Computed values

Mg$_{4}$Au$_{2}$Sn in R-3m, (10-11) face, 11.9 Å thick film | WC | computed band gap: 0.0 eV
Rb2PdF3Cl in Amm2, (110) surface, 5.3 Å film | HISS | computed band gap: 4.8 eV
TlMnAsI$_{6}$ in P312, (11-20) face, 14.6 Å thick film | PBEsol | computed band gap: 1.2 eV
MoIr in P4/mmm, (101) surface, 8.9 Å film | HISS+SOC | computed band gap: 0.0 eV; vs experimental value: bulk MoIr (Pmma): band gap = 0 eV (a metal, no gap)
IrAl$_{2}$ in P-62m, (10-10) face, 12.3 Å thick film | HISS | computed band gap: 0.0 eV
CdGaAsS in R3m, (11-20) surface, 8.1 Å film | HSE06 | computed band gap: 2.3 eV
Ra$_{2}$IBr$_{7}$ in P1 | r²SCANh | computed band gap: 2.6 eV
MnCr$_{2}$TeO$_{8}$ in Cmmm, (100) face, 9.5 Å thick film | HLE17 (remark: not the ground state; doubtful: the run may have ended in a false, metastable or unconverged electronic or spin state) | computed band gap: 0.0 eV
Ba$_{2}$GaSe in P2$_{1}$/m | SOGGA | computed band gap: 0.0 eV
PtBi$_{2}$Se in R-3m | TM | computed band gap: 0.0 eV
Cd$_{3}$ZnS$_{3}$Se in Cm, (010) face, 10.2 Å thick film | HISS | computed band gap: 3.1 eV
Sr2NbO4 in I4/mmm | TASK | computed band gap: 0.0 eV
CsNaTlSb in R3m | HSE06 | computed band gap: 0.8 eV
W$_{2}$RuPt in I4/mmm | PBEsol | computed band gap: 0.0 eV
Zr$_{5}$NbC$_{5}$ in C2/m, (100) face, 14.7 Å thick film | r2SCAN | computed band gap: 0.0 eV
At$_{2}$Br$_{5}$Cl in Cm | SCAN+rVV10 | computed band gap: 1.1 eV
spinel MgSc2Se4 in Fd-3m | mBJ | computed band gap: 1.9 eV; vs experimental value: band gap = 2.3 eV (powder, optical absorption)
MnPdS$_{2}$ in R-3m, (10-10) face, 4.5 Å thick film | HISS | computed band gap: 0.0 eV
MgNi5 in Cmmm, (010) surface, 10.7 Å film | WC | computed band gap: 0.0 eV
Y$_{3}$Ru$_{2}$Ge$_{4}$ in C2/m, (010) face, 6.4 Å thick film | N12 | computed band gap: 0.0 eV
ZrNbN in P4/nmm, (100) face, 9.9 Å thick film | HSE12s | computed band gap: 0.0 eV
Hf2NbGa, (110) film, about 7 Å thick, with Al for the outermost Ga | HSE06 | computed band gap: 0.0 eV
TaCo$_{2}$Ni in I-4m2, (100) face, 9.0 Å thick film | HSE06 | computed band gap: 0.0 eV
InGaAlP$_{3}$ in Cmc2$_{1}$, (110) face, 7.7 Å thick film | HSE06 | computed band gap: 2.5 eV